Computed values

* orthorhombic CrGa₄(100) surface (Pnnm): DFT (r2SCAN) surface energy per unit area 0.81 J m-2
* tetragonal CaGeN₂ (I4̄2d): the RPA on a second structure type (on r²SCAN's orbitals) E_rel (α-NaFeO₂ type, RPA) 299 meV atom⁻¹, absolute value of the energy difference ΔE with respect to the α-NaFeO₂ structure type in the random-phase approximation 299 meV atom⁻¹
* orthorhombic BeSiN₂: diffusion Monte Carlo on cohesion (with LDA's fixed nodes, against r²SCAN+rVV10) ΔE_coh (DMC − DFT) -0.16 eV atom⁻¹
* stibnite Sb₂S₃, scheme: MBD-FI, parts: chains: HSE06+MBD-FI (on r²SCAN+rVV10's structures) interchain binding energy (HSE06+MBD-FI) 351 meV/Å
* tetragonal YPd₄Al₈ (I4/mmm): DFT (r2SCAN) average volume per atom 16.0 A^3/atom
* AlGeO3 (P-31m): AFQMC on cohesion (against r²SCAN) auxiliary-field quantum Monte Carlo correction to the cohesive energy 0.03 eV atom⁻¹
* monoclinic MnF₃ (C2/c): r²SCAN+U average volume per atom 12.7 A^3/atom [measured: volume 12.55 Å³/atom (diffraction)]
* Ba2Ti11O24 (P1): r²SCAN+U bulk modulus B0 127 GPa
* rhombohedral ordered Cd₀.₈Zn₀.₂O (R3m): hybrid DFT (HSE06) average volume per atom 15.4 A^3/atom
* orthorhombic (N₂H₆)(AsF₃)F₂ (Pnn2): DFT (r2SCAN) average volume per atom 9.6 A^3/atom
* FeSbO4 (I41md), (100) surface: DFT (r2SCAN) surface energy per unit area 1.10 J m-2
* orthorhombic BeB₂C₂ (Pmmn): hybrid DFT (HSE06) computed smallest direct gap 1.68 eV
* tetragonal Sr₃Cu₂Sc₂O₅S₂ (I4/mmm): r²SCANh average volume per atom 15.3 A^3/atom [measured: volume 15.42 Å³/atom (diffraction)]
* monoclinic BaN₂ (C2/c): DFT (r2SCAN) G-modulus 29 GPa, elastic modulus 75 GPa
* hexagonal KMgP (P6₃/mmc): DFT (r2SCAN) crystal density 1.90 g/cm^3, signed distance to the hull of all other phases (positive above) 150 meV atom⁻¹, atomisation energy per atom 2.65 eV atom⁻¹
* rhombohedral ZnInAsSe (R3m), shells: As 4p Se 4p: PBEsol-1/2 on As 4p and Se 4p amount by which the smallest direct gap exceeds the fundamental gap in PBEsol-1/2 on As 4p and Se 4p 0.00 eV
* hexagonal YGa₂ (P6/mmm): DFT (r2SCAN) G-modulus 63 GPa, elastic modulus 151 GPa
* (SOF3)(AsF6) (Pnma): hybrid DFT (HSE06) computed energy band gap 7.33 eV
* rhombohedral Sc₆TeO₁₂ (R3̄): hybrid DFT (HSE06) computed smallest direct gap 5.40 eV
* monoclinic Cu₂Ga₂Te₃Se(001) surface (C2): r²SCAN+rVV10 surface energy per unit area 0.58 J m-2
* TaW (Pm-3m): DFT (r2SCAN) crystal density 18.03 g/cm^3, atomisation energy per atom 8.06 eV atom⁻¹, DOS at the Fermi level 0.783 per eV per atom
* Cs2LiSbCl6 (Fm-3m): hybrid DFT (HSE06) computed smallest direct gap 4.14 eV, computed fundamental gap including spin–orbit effects 3.57 eV
* monoclinic CaGeN(010) surface (C2/m): DFT (r2SCAN) surface energy per unit area 0.59 J m-2
* cubic CdCr₂Te₄ (Fd3̄m): DFT (r2SCAN) average volume per atom 28.4 A^3/atom
* gamma-Ca₂GeO₄: G₀W₀@r²SCAN computed difference between the direct and fundamental G0W0 band gaps without excitonic effects 0.15 eV
* gamma-P₃N₅: the RPA on formation and cohesion (on r²SCAN's orbitals) E_f (RPA) -0.18 eV atom⁻¹, RPA atomization energy per atom 4.42 eV atom⁻¹ [measured: P3N5 (phase not stated): formation enthalpy -70.4 kcal/mol (from red P)]
* CaMgGeO4 (Pnma): DFT (r2SCAN) E_form -2.69 eV atom⁻¹
* tetragonal HfCuGe (I4/mmm): DFT (r2SCAN) crystal density 10.96 g/cm^3, signed distance to the hull of all other phases (positive above) -54 meV atom⁻¹, atomisation energy per atom 5.26 eV atom⁻¹, DOS at the Fermi level 0.24 per eV per atom
* orthorhombic BaCaGe (Pnma): DFT (r2SCAN) crystal density 4.15 g/cm^3, signed distance to the hull of all other phases (positive above) -37 meV atom⁻¹, atomisation energy per atom 3.38 eV atom⁻¹
* tetragonal Pd₂SeI₂(114) surface (I4₁/amd): r²SCAN+rVV10 (remark: perhaps lowered by a distortion) surface energy per unit area 0.49 J m-2
* cubic Fe₃NiSi(111) surface (P2₁3): DFT (r2SCAN) surface energy per unit area 2.23 J m-2
* monoclinic Tl₂B₂Se₇ (C2/c): derived from the Wannier-Mott model (on r²SCAN's masses and permittivity) and from G₀W₀@r²SCAN Eb/Eg,dir (lowest singlet exciton, minimum direct G0W0 gap) 4.1 %